At the r2SCAN level, RhSn [P213] shows a formation energy from the elements of -0.46 eV/atom.

At the PBEsol+U level, Be2 Cd1 S2 Se1 [Imm2, #44] (remark: doubtful) shows a hole conductivity effective mass (directional harmonic mean) of 0.735 m0.

According to PBEsol, CoWF6 [R-3] (remark: doubtful) has an a of 5.219 Å.

According to HSE06, Cu1 V1 [Pmma, #51] (remark: doubtful: it includes the strain energy of another functional's geometry) has a formation energy from the elements of 0.20 eV/atom.

According to PBEsol+D3(BJ), Mg6 O8 Pb1 [Fm-3m, #225] has a compression modulus of 135 GPa.

According to BLYP, NbNi4Ga [C2/m] (remark: doubtful: it includes the strain energy of another functional's geometry) has a formation energy from the elements of -0.19 eV/atom.

According to optB88-vdW, CaRh2GeP [I4mm] has an average DOS within approximately ±0.2 eV of the Fermi level of 0.559 states/eV per atom.

At the LDA level, Cu1 Rh3 [P4/mmm, #123] (lattice fixed to that of IrRh3) shows an average DOS within approximately ±0.2 eV of the Fermi level of 1.139 states/eV per atom and an average band velocity magnitude at EF of 3.550 10⁵ m/s.

According to PBEsol, Li1 S1 Se1 Y1 [R3m, #160] (remark: without LO-TO splitting) has a top zone-centre optical mode of 293 1/cm.

At the r²SCAN+D4 level, Bi2 Se3 [R-3c, #167] (remark: without LO-TO splitting) shows a top zone-centre optical mode of 177 1/cm. Experiment gives Bi2 Se3 (rhombohedral, R-3m) a highest zone-centre phonon of 174 cm⁻¹ (Raman spectroscopy).

At the HSE06 level, As1 In3 S3 [Cm, #8] shows a min. optical phonon freq. at Γ (imag. as negative) of 38.21 1/cm.

According to PBEsol, ordered Cd0.25Zn0.75S0.75Te0.25 [Cm, #8] has an average volume per atom of 22.5 Å^3/atom.

At the SevenNet-l3i5 (machine-learned potential) level, Al2PSb [Cm] shows an average volume per atom of 25.3 Å^3/atom.

At the r2SCAN level, PdSnTe2 [R-3m] shows an average volume per atom of 25.5 Å^3/atom.

According to HSE06, Cd2 Cs2 Sn1 Te4 [C2/m, #12] has a theoretical lowest direct bandgap of 1.827 eV.

At the r2SCAN level, Ca1 Ga3 La2 [P4/mmm, #123] shows an a of 3.711 Å, a unit-cell edge length c of 11.34 Å, a theoretical density of 5.605 g/cm^3, a mean nearest-neighbor separation of 3.213 Å, a minimum distance from Ca to its nearest neighbors of 3.151 Å and a longest Ca–neighbour distance in the first coordination sphere of 3.151 Å.

At the PET-OMat-S (machine-learned potential) level, Cd1 Mg2 S2 Se1 [Cmc21, #36] shows a formation energy from the elements of -1.13 eV/atom.

According to PBEsol, P1 Si1 W2 [P4mm, #99] has an average DOS within approximately ±0.2 eV of the Fermi level of 0.280 states/eV per atom, an average band velocity magnitude at EF of 6.272 10⁵ m/s, a VRH shear modulus G of 176.1 GPa, a VRH Young's modulus of 429.3 GPa, a C11 of 435.1 GPa and a C12 of 177.5 GPa.

According to HSE06, Fe1 Pd1 Pt2 [P4/mmm, #123] (ε_[110] = -0.75%, uniaxial) has an average volume per atom of 14.6 Å^3/atom.

At the DD-RSH-CAM+SOC level, Ba4MgSe5 [R-3m] shows a theoretical lowest direct bandgap of 3.394 eV.

At the r²SCAN+rVV10 level, Ni1 P4 Ru4 Zn3 [P-43m, #215] (remark: doubtful) shows an average DOS within approximately ±0.4 eV of the Fermi level of 0.517 states/eV per atom.

According to PBEsol, Y2BiO2 [I4/mmm] has a formation energy from the elements of -2.77 eV/atom.

At the PET-OMat-S+D3(BJ) (machine-learned potential) level, Br3 Te1 [Cm, #8] (under 0.5 GPa) shows an average volume per atom of 32.3 Å^3/atom.

According to PBEsol, C15 TaV2 [Fd-3m] (-3% uniaxial strain along [110]) has an average volume per atom of 14.5 Å^3/atom. In experiments on unstrained TaV2 (Fd-3m), the volume is 15.29 Å³/atom (diffraction).